First-principles data

InGa3As3Sb (Cm), +3% [001] uniaxial strain by PBEsol -> energy relative to the unstrained cell 6.090 meV/atom, uniaxial stress, positive in tension 2.592 GPa
Nb2CO (P-6m2), under +3% shear between [11-20] and [1-100] by PBE -> mean distance to the nearest neighbour 2.240 Å, shortest distance from O to its first shell of neighbours 2.288 Å, longest distance from O to its first shell of neighbours 2.315 Å
In4Te2SeS (P3m1), (0001)-plane biaxial strain: -0.5% by PBE+D3(BJ) -> strain normal to the (0001) plane 0.436 %
cubic perovskite rubidium magnesium trifluoride (Pm-3m) by PBE -> lowest optical phonon at the zone centre (negative if imaginary) 140.3 cm⁻¹, mean electronic relative permittivity 2.174, long-wavelength refractive index (mean over directions) 1.474, birefringence (extraordinary less ordinary index) 0.000
Hg2GeSe4 (I-4) by LDA -> volume 25.1 Å³/atom; vs experiment: volume 25.93 Å³/atom (diffraction)
Hf2TiWN4 (P2/m) by MACE-MPA-0 (machine-learned potential) -> bulk modulus 272 GPa
RbNaH2O2 (Pm) by PBE -> mean electron mass 0.53 m_e
PbCdGeTe4 (I-4) by PET-MAD-S 1.6 (machine-learned potential) (remark: without LO-TO splitting) -> top optical phonon 233 cm-1